crystal & space group & case & theory & result & measured \\
\hline
sulfur dioxide & Aea2 & at a pressure of 1 GPa & evGW0@r²SCAN & calculated smallest direct gap 7.707 eV & - \\
CdZnS$_{2}$ & P$\bar{4}$m2 & (110) biaxial strain, ε$_{∥}$ = +1.6%, ε$_{⊥}$ = 0 & DFT-r2SCAN & calculated smallest direct gap 1.853 eV & - \\
Pb$_{4}$CdS$_{3}$Se$_{2}$ & I4/mmm & [001] axis strained uniaxially by +1.2% & DFT-r2SCAN & calculated smallest direct gap 0.912 eV & - \\
Cs$_{3}$Tl$_{2}$GaO$_{6}$ & C2/m & +1.5% biaxial strain parallel to (010) & HLE16 & calculated smallest direct gap 1.897 eV & - \\
PbGeSi$_{4}$N$_{8}$ & I$\bar{4}$ & strained +3% in shear between [100] and [001] & DFT-r2SCAN & calculated smallest direct gap 2.393 eV & - \\
Na$_{2}$BaSiSe$_{4}$ & I$\bar{4}$2m & - & HSE12s & calculated smallest direct gap 3.203 eV & - \\
titanium nitride bromide & R$\bar{3}$m & +0.75% biaxial strain parallel to (0001) & evGW0@r²SCAN & calculated smallest direct gap 2.599 eV & - \\
C7Si & P-4m2 & - & DFT (LDA) & calculated smallest direct gap 2.357 eV & - \\
Cd6MgZnS6Se2 & Fmm2 & - & M06-SX & calculated smallest direct gap 2.221 eV & - \\
In$_{2}$TeS & Ima2 & - & DFT-r2SCAN & calculated smallest direct gap 0.182 eV & - \\
Ga$_{3}$Al$_{5}$PAs$_{7}$ & Pm & [001] axis strained uniaxially by +0.8% & GLLB-SC & calculated smallest direct gap 1.860 eV & - \\
Au$_{2}$HgSiSTe$_{3}$ & Cm & - & PBE0-1/3 & calculated smallest direct gap 1.915 eV & - \\
SrTaH7 & P21/m & - & DFT-HSE06 & calculated smallest direct gap 2.669 eV & - \\
GaSb$_{2}$Se & C2/m & initial space group C2/m & DFT-r2SCAN & calculated smallest direct gap 0.720 eV & - \\
B-tantalum pentoxide & - & [100] axis strained uniaxially by +0.75% & CAM-B3LYP & calculated smallest direct gap 7.973 eV & unstrained Ta2O5 (Amm2): band gap = 4.0 eV (powder, diffuse reflectance) \\
Pb$_{2}$BiTaO$_{6}$ & C2/m & - & DFT-PBEsol & calculated smallest direct gap 2.098 eV & - \\
Cd3STe2 & Imm2 & -2% biaxial strain in the (001) plane & DFT-HSE06 & calculated smallest direct gap 1.095 eV & - \\
Be$_{3}$Zn$_{3}$S$_{4}$Te$_{2}$ & P3m1 & -0.75% biaxial strain parallel to (0001) & DFT-r2SCAN & calculated smallest direct gap 1.855 eV & - \\
Ba$_{4}$CuAuBi$_{2}$ & P4/mmm & - & DFT-r2SCAN & calculated smallest direct gap 0.889 eV & - \\
Sr$_{2}$SiS$_{4}$ & P2$_{1}$/m & - & DFT-HSE06 & calculated smallest direct gap 4.169 eV & band gap = 4.35 eV (monoclinic P21/m, powder, diffuse reflectance) \\
Ge3Bi2Te6 & R-3m & - & r²SCAN+rVV10 & calculated smallest direct gap 0.670 eV & band gap = 0.24 eV (0 K, intrinsic conductivity against temperature) \\
boron monosulfide & P$\bar{3}$m1 & - & HSE06+D3 & calculated smallest direct gap 4.475 eV; Voigt–Reuss–Hill shear modulus 38.59 GPa; Hill Young's modulus E$_{H}$ 93.23 GPa; elastic stiffness constant C$_{11}$ 317.6 GPa; elastic stiffness constant C$_{12}$ 35.66 GPa; elastic stiffness constant C$_{13}$ 4.68 GPa & - \\
Rb2Na2Pb4SbAs3 & Cm & -1% biaxial strain in the (001) plane & TPSS & calculated smallest direct gap 0.694 eV & - \\
barium aluminate & P6$_{3}$22 & -1.2% biaxial strain parallel to (0001) & DFT-HSE06 & calculated smallest direct gap 5.866 eV; elastic strain energy 2.879 meV/atom; ⟨σ$_{∥}$⟩ (tension positive) -2.382 GPa & BaAl2O4 (P63): optical gap = 6.5 eV (roughly, at 10 K, by ultraviolet excitation spectroscopy, on a powder) \\